According to rev-vdW-DF2, ordered W$_{0.5}$Mo$_{0.5}$O$_{3}$ [No. 11] has a volume of 12.7 Å³ per atom.

At the PBE+D3(BJ) level, Sn$_{2}$TiSSe$_{5}$ [No. 156] shows a volume of 23.5 Å³ per atom.

According to DFT-LDA, ordered Sn$_{0.5}$Ge$_{0.5}$ [No. 44] has a volume of 27.3 Å³ per atom.

At the PET-OMat-S (machine-learned potential) level, CuCo$_{2}$ [No. 140] (at 6 GPa) shows a volume of 11.4 Å³ per atom.

According to RPBE, NiSi2 [Fm-3m] has a volume of 13.7 Å³ per atom. Experiment gives it a volume of 13.17 Å³/atom (diffraction).

According to DFT-LDA, marcasite-type iron diphosphide (+1.5% isotropic strain within the (001) plane) has a volume of 12.4 Å³ per atom.

According to DFT (PBE), Sn5SSe2Te2 [Imm2] (+3% biaxial strain in the (100) plane) has a volume of 31.6 Å³ per atom.

According to PET-OMat-S (machine-learned potential), Cr3Si-type V$_{3}$Ge has a volume of 13.5 Å³ per atom. In experiments on V3Ge (Pm-3n), the volume is 13.65 Å³/atom (diffraction).

At the rev-vdW-DF2 level, ReWS$_{4}$ [No. 187] (at 2 GPa) shows a volume of 17.1 Å³ per atom.

According to DFT (PBEsol), Nb$_{5}$C$_{6}$ [No. 193] has a volume of 11.7 Å³ per atom.

According to SCAN, ceria (CeO2) [Fm-3m] has a volume of 13.4 Å³ per atom. Measurements on it find a volume of 13.19 Å³/atom (295 K, diffraction).

At the DFT (PBEsol) level, Zn$_{2}$HfBa [No. 123] (+2% [110] uniaxial strain) shows a volume of 22.9 Å³ per atom.